Simulation summary

r2SCAN meta-GGA gives the V(Ca)[0] defect in C4A3 (space group I-43m) a M_tot(with vacancy) − M_tot(pristine) of 2 μ_B. GW (G0W0 from r2SCAN) gives GeSiO4 (space group P3121) (start: r²SCAN) a calculated band gap Eg of 8.2 eV. r2SCAN meta-GGA gives the (10-12) ScHf3Zr2 surface (space group P-62m) a surface energy of 2.0 J/m². r2SCAN meta-GGA predicts that the (111) NbAuAl2 surface (space group P4/mmm) has a work function Φ of 4.6 eV. r2SCAN, against HSE06's band edges gives interstitial Mo in beta-MgMoO4 (space group C2/m) an energy of the defect's acceptor level (E_VBM = 0) of 4.67 eV and a depth of the deepest CTL from the closest band edge of 2.45 eV. Measurements on IrSbS (Pca21) find a volume of 18.23 Å³/atom (diffraction). HSE06 hybrid DFT predicts that IrSbS (space group Pca21) has a volume of 18 A^3/atom. HSE06 hybrid DFT predicts that Ba3Bi2O8 (space group R-3m) has a calculated band gap Eg of 3.1 eV. r2SCAN meta-GGA predicts that Y2Fe2Si2B (space group Cm) has a net magnetic moment μ of 0.0 μB per atom.